Simulation summary

Calculations on In-site Cd (CdIn) (site 1 of 2) in tetragonal Sc₁₂CuIn₃ (P4/mmm) (1-in-6 replacement) with r2SCAN meta-GGA yield a density of states within about 0.4 eV of the Fermi level of 0.958 states/eV per atom, a net spin moment of the cell of 11.07 μB and a largest spin moment on one atom of 0.519 μB.
Calculations on the neutral N vacancy (VN) (site 4 of 7) in monoclinic HfZr₄Nb₂N₇ (Cm) (42-atom supercell, referenced to the pure elements) with r2SCAN meta-GGA yield a formation energy of 2.44 eV.
Calculations on the (110) surface of RuPtNi2 (P4/mmm) (7.4 Å film) with DFT (PBEsol) yield a density of states within about 0.2 eV of the Fermi level of 1.512 states/eV per atom.
With HSEsol, we obtain for tetragonal RhNi(100) surface (I4₁/amd) (d_slab = 7.2 Å) (remark: doubtful: it includes the strain energy of another functional's geometry) a surface energy of 2.81 J/m².
Calculations on pyrite PtN₂(001) surface (d_slab = 7.2 Å) with DFT (PBEsol) yield a surface energy of -0.43 J/m².
Calculations on O-site Se (SeO) (4-fold site) in M'-type YTaO₄ (12.5% Se substitution) with HSE06 hybrid DFT yield a calculated widest gap near the Fermi level of 4.206 eV and a calculated gap between filled and empty levels of 4.206 eV. Experiment gives YTaO4 (P2/c) an optical gap of 5.1 eV (at an unstated temperature, from absorption and luminescence, on a powder).
With r2SCAN+D3(BJ), we obtain for the neutral O vacancy (Vac_{O}) (3-fold site) in monoclinic SrAlVO₅ (C2/c) (periodic cell with 32 atoms) (remark: doubtful) a calculated widest gap near the Fermi level of 2.476 eV.
Calculations on tetragonal TiRu₂RhAl₂ (P4mm) with MACE-MPA-0 (machine-learned potential) yield a volume of 13.9 Å³ per atom.
Calculations on monoclinic Hf₃TaS₂Te₅Se (Pm) with rVV10 yield a formation energy of -0.89 eV per atom.
With DFT (PBEsol), we obtain for orthorhombic Ti₃Ir (Immm) a density of states within about 0.4 eV of the Fermi level of 1.015 states/eV per atom.
Calculations on a (10-11) film of Mn3Sn2 (about 9 Å thick) with DFT (PBEsol) (remark: not the ground state; doubtful) yield a density of states within about 0.2 eV of the Fermi level of 0.963 states/eV per atom, a spin polarisation near the Fermi level of 26.97 % and a largest spin moment on one atom of 2.022 μB.
With HSE12s, we obtain for monoclinic LaSeO₃F(010) surface (P2₁/m) (d_slab = 11.1 Å) (remark: doubtful: the cells may differ in a second way, such as a distortion that only some of them made, so their differences needn't come from the stated change) a calculated smallest direct gap of 5.664 eV.
With DFT (PBEsol), we obtain for Pd-site Ag (AgPd) in CsCl-type MnPd (1-in-16 replacement) a density of states within about 0.4 eV of the Fermi level of 0.671 states/eV per atom and a net spin moment of the cell of 0.000 μB.
Calculations on tetragonal Mg₂IrSi₂ (P4/mbm) with r2SCAN meta-GGA yield a density of states within about 0.2 eV of the Fermi level of 0.140 states/eV per atom.
With HSE06 hybrid DFT, we obtain for monoclinic Ti₂V₁₃W₁₂ (Cm) (distant dopant pair) (remark: doubtful: it includes the strain energy of another functional's geometry) an interaction energy of the pair (negative for attraction) of -0.262 eV.
Calculations on a 2D form of monoclinic Mo₂Se₃Te (Pm) (3-layer slab) with DFT-LDA yield a density of states within about 0.2 eV of the Fermi level of 0.245 states/eV per atom.
With DFT-LDA, we obtain for tetragonal SrNi₄P₂ (P4₂/mnm) (remark: doubtful: it includes the strain energy of another functional's geometry) a formation energy of -0.65 eV per atom.
Calculations on MoIn2SbO8 (Cmmm) with r2SCAN meta-GGA (remark: not the ground state) yield a largest spin moment on one atom of 0.591 μB.
Calculations on C-site B (BC) (site 2 of 7) in monoclinic Sn₂Si₆C₇Ge (Cm) (1-in-14 replacement) with HSE06 hybrid DFT (remark: doubtful: the cell isn't fully relaxed) yield a density of states within about 0.4 eV of the Fermi level of 0.017 states/eV per atom.
With DFT (PBEsol), we obtain for Cu substituting for Ga in zinc-blende GaN (F-43m) (1 in 16) a net spin moment of the cell of 2 μB and a largest spin moment on one atom of 0.647 μB.
Calculations on the neutral Ru vacancy (VRu) in cubic Sr₂TiRuO₆ (Fm3̄m) (40-atom supercell, referenced to the pure elements) with SevenNet-0 (machine-learned potential) yield a formation energy of 3.57 eV.
With HSE06 hybrid DFT, we obtain for the (11-20) surface of ZnAlAsSe (R3m) (4.0 Å film) an ionization energy of 6.33 eV.
With MACE-MPA-0 (machine-learned potential), we obtain for CrRu3 (Pmmn) a volume of 13.5 Å³ per atom.
Calculations on Si-site As (AsSi) in monoclinic BaAu₃Si (P2₁/m) (1-in-6 replacement) with N12 (remark: doubtful: it includes the strain energy of another functional's geometry) yield a substitution energy of 0.33 eV.